First-principles data

Co₄Ga₂LaY₂ [C2/m, monoclinic]
functional: r²SCAN
atomic volume: 18.7 Å³ per atom

AgHfSi₂ [P4/nmm, tetragonal]
functional: OFR2
atomic volume: 16.4 Å³ per atom

AgPS [Pnma, orthorhombic]
functional: PET-OMAD-S (machine-learned potential)
atomic volume: 20.1 Å³ per atom

Zn4SiGeO8 [C2/m]
functional: SevenNet-l3i5+D3(BJ) (machine-learned potential)
atomic volume: 10.4 Å³ per atom

C₆H₁₀O₃ [P3₂, trigonal], at 6 GPa
functional: r2SCAN+D3(BJ)
atomic volume: 6.7 Å³ per atom
expt.: C6H10O3 (P32) at ambient pressure: volume 8.81 Å³/atom (180 K, diffraction)

BrCl₅Cs₂Ni [I4mm, tetragonal]
functional: PBEsol
atomic volume: 28.9 Å³ per atom

Cu₄S₆SeTe [P1, triclinic]
functional: r²SCAN
atomic volume: 19.5 Å³ per atom

Al₂Ga₂NP₃ [P3m1, trigonal]
functional: MS-B86bl
atomic volume: 18.0 Å³ per atom

Pd₂V [Immm, orthorhombic], +1% biaxial strain in the (010) plane
functional: MEAM (force field)
atomic volume: 14.5 Å³ per atom
expt.: unstrained Pd2V (Immm): volume 14.18 Å³/atom (diffraction)

C₄H₁₂Cl₂CoN₂₀ [P4nc, tetragonal]
functional: PET-OMat-S (machine-learned potential)
atomic volume: 10.5 Å³ per atom
expt.: volume 10.23 Å³/atom (153 K, diffraction)

iridium trioxide (IrO₃) [R-3c, rhombohedral], +1% biaxial strain in the (11-20) plane
functional: r²SCAN
atomic volume: 10.9 Å³ per atom

dimorphite (tetraarsenic trisulfide) [Pnma, orthorhombic], +1% biaxial strain in the (001) plane
functional: HSE06+D3
atomic volume: 29.1 Å³ per atom
expt.: unstrained As4S3 (Pnma): volume 26.08 Å³/atom (diffraction)

Hf5Fe4Ge [P4/mmm]
functional: PBEsol
atomic volume: 15.6 Å³ per atom

C₆H₈I₄Hg₂N₂ [P-1, triclinic], at 4 GPa
functional: r2SCAN+D3(BJ)
atomic volume: 14.5 Å³ per atom

W2Co8NiGa [P3m1]
functional: PBEsol
atomic volume: 11.3 Å³ per atom

C10H10Cl4N2Pt [C2/m]
functional: r2SCAN+D3(BJ)
atomic volume: 11.4 Å³ per atom
expt.: volume 11.74 Å³/atom (173 K, diffraction)

antimony oxysulfide (Sb₂OS₂) [C2/m, monoclinic]
functional: r2SCAN+D3(BJ)
atomic volume: 21.8 Å³ per atom
expt.: Sb2OS2 (P-1): volume 21.36 Å³/atom (diffraction)

Y2H2FBr3 [P3m1]
functional: rev-vdW-DF2
atomic volume: 19.2 Å³ per atom

Co₂NiSi₅Ti [P3m1, trigonal], -0.8% uniaxial strain along [11-20]
functional: GFN1-xTB (tight binding)
atomic volume: 14.0 Å³ per atom

Cu₄GeHf₃Si [P-6, hexagonal]
functional: r²SCAN
atomic volume: 15.1 Å³ per atom

Zr2Nb2CN [P3m1]
functional: PET-OMAD-S (machine-learned potential)
atomic volume: 14.9 Å³ per atom

Ba₂FeNPt [P4/mmm, tetragonal], at 4 GPa
functional: r²SCAN
atomic volume: 22.5 Å³ per atom

In₄SSe [Amm2, orthorhombic], +1% biaxial strain in the (001) plane
functional: MACE-MPA-0 (machine-learned potential)
atomic volume: 27.8 Å³ per atom

Bi₂Sb₂Sc₂Te₉ [Cm, monoclinic], at 1 GPa
functional: rev-vdW-DF2
atomic volume: 31.8 Å³ per atom

beta-cesium lead tribromide, -3% uniaxial strain along [100]
functional: PBEsol
atomic volume: 38.9 Å³ per atom
expt.: unstrained CsPbBr3 (Pnma): volume 39.83 Å³/atom (diffraction)

L10 CoPt [P4/mmm], -0.75% biaxial strain in the (001) plane
functional: PET-OMat-S (machine-learned potential)
atomic volume: 13.3 Å³ per atom
expt.: unstrained CoPt (P4/mmm): volume 13.34 Å³/atom (diffraction)

Ba₂Ca₄O₈Ti [I4/mmm, tetragonal]
functional: LDA+U
atomic volume: 15.8 Å³ per atom

PbSeTe₃Zn₃ [Amm2, orthorhombic]
functional: PBEsol
atomic volume: 29.3 Å³ per atom

Ba4Zr3S10 [I4/mmm]
functional: PBEsol
atomic volume: 25.6 Å³ per atom

C8H18N2O4 [C2/m], at 4 GPa
functional: HSE06+D3(BJ)
atomic volume: 6.9 Å³ per atom
expt.: C8H18N2O4 (C2/m) at ambient pressure: volume 8.38 Å³/atom (298 K, diffraction)

Ca₂NbO₆Sc [Fm-3m, cubic]
functional: MS-PBEl
atomic volume: 13.2 Å³ per atom

CGaTi₂ MAX phase, -1.2% uniaxial strain along [0001]
functional: r²SCAN
atomic volume: 13.5 Å³ per atom